tetragonal KLiCdTe2 [No. 119]
functional: r2SCAN+rVV10
average volume per atom: 30.6 A^3/atom

B2 AuZn (111) surface [No. 221]
functional: DFT (r2SCAN)
work function φ: 4.38 eV

monoclinic Bi2ZnTiO6 [No. 6]
functional: r2SCAN+rVV10
magnetization M: 0.00 Bohr magnetons per atom

BaBeF4 [I41/a]
functional: DFT (r2SCAN)
r2SCAN electronic dielectric constant: 2.19

infinite-layer SrFeO2, start: r²SCAN
functional: G0W0@r2SCAN
fundamental gap from single-shot GW on top of r²SCAN: 0.93 eV
minimum spin-conserving direct band gap (r2SCAN+G0W0): 1.26 eV
CBM spin splitting (G0W0, r²SCAN starting point): 0.00 eV
energy separation between the spin-up and spin-down valence band maxima in single-shot GW starting from r2SCAN: 0.00 eV

tetragonal Na3CuSeCl2 [No. 129]
functional: hybrid DFT (HSE06)
computed Eg (direct): 1.85 eV

triclinic AgTaF9 [No. 1]
functional: DFT (r2SCAN)
computed Eg (direct): 1.33 eV

orthorhombic EuSiH2 [No. 62]
functional: DFT (r2SCAN)
formation energy per atom: -0.48 eV/atom

K2SO4 [C2/m]
functional: DFT (PBE)
average volume per atom: 16.7 A^3/atom
lab value: K2SO4 (Pnma): volume = 15.50 Å³/atom (diffraction)

tetragonal MnCrF4 [No. 140]
functional: DFT (r2SCAN)
formation energy per atom: -2.79 eV/atom

orthorhombic CoMnO2 [No. 31]
functional: r2SCAN+U
maximum spin polarization of the current over all directions: 0.0 %
largest altermagnetic splitting between spin-up and spin-down bands: 0.00 eV
average altermagnetic spin splitting: 0.000 eV
E(lowest non-altermagnetic order) − E(lowest altermagnetic order): -9.3 meV per magnetic atom

CsKMg2F6 [Fm-3m]
functional: r2SCAN+rVV10
average volume per atom: 13.5 A^3/atom

triclinic CaGdI5 [No. 1]
functional: DFT (r2SCAN)
average volume per atom: 58.1 A^3/atom

V3Re3BeSi2 [P-62m]
functional: DFT (r2SCAN)
incompressibility: 264 GPa

tetragonal VZn [No. 123]
functional: DFT (r2SCAN)
mass density: 6.71 g/cm³
E_coh: 3.06 eV/atom
density of states at the Fermi level: 0.44 per eV per atom

Li2TcBr6 [P-31m]
functional: r2SCAN+rVV10
magnetization M: 0.00 Bohr magnetons per atom